When full-Heusler Co2FeAl (-1.5% axial strain in the [111] direction) is calculated with hybrid DFT (HSE06), the net magnetic moment is 1.25 μB/atom. Experimentally, unstrained Co2FeAl (Fm-3m) has a saturation moment per atom of 1.35 μB (polycrystal, 4.2 K, SQUID magnetometry).
When ScNi5 in Cmmm is calculated with DFT (PBEsol), the net magnetic moment is 0.16 μB/atom.